Simulation summary

Cd2ZnSe3 in I-4m2, +3% isotropic strain within the (001) plane; r2SCAN meta-GGA; electron effective mass m*: 0.10 mₑ
ordered PbMgS1.75Se0.25 in Cm; PET-OMat-S (machine-learned potential) (remark: without LO-TO splitting); highest-frequency Γ mode without LO–TO splitting: 333 cm-1
Ba2NbSnO6 in P4/mmm; DFT (PBEsol); ρ_calc: 6.812 g/cm^3; average distance from each atom to its closest neighbor: 2.214 Å; a-axis length: 4.127 Å; c lattice constant: 8.332 Å; average of the 12 shortest interatomic distances from the Ba site: 2.928 Å
In2Al3PSb4 in R3m; PW91 (remark: doubtful); DOS within ~0.2 eV of EF: 0.036 states/eV per atom
InGaSSe in P3m1; r²SCAN+rVV10; calculated bandgap: 1.1 eV
CuPdNiZn in F-43m; PET-OMat-S (machine-learned potential); formation energy: -0.2 eV per atom
ThNi2 in Fd-3m; MACE-MPA-0 (machine-learned potential) (remark: without LO-TO splitting); highest-frequency Γ mode without LO–TO splitting: 192 cm-1
Mg3IrFeO6 in R-3c; r2SCAN meta-GGA; maximum site-projected spin moment: 4.020 μB
ordered W0.5Mo0.5Al5 in P312, P = 4 GPa; EAM (force field); V/N: 16 Å³/atom
rhombohedral tungsten disulfide; PBE0@PBE; calculated bandgap: 2.0 eV; vs lab value: optical gap = 2.07 eV (3R)
PdFe in R-3m; DFT (PBE); DOS within ~0.2 eV of EF: 0.813 states/eV per atom; average electron speed at the Fermi level: 4.005 10⁵ m/s; spin polarisation near the Fermi level: -66.52 %; maximum site-projected spin moment: 2.840 μB; vs lab value: PdFe (CuAu type, P4/mmm): ordered moment = 2.9 μB (for Fe, ordered state)
austenite (iron); r2SCAN meta-GGA (remark: not the ground state; doubtful); V/N: 12 Å³/atom; vs lab value: volume = 11.58 Å³/atom (diffraction)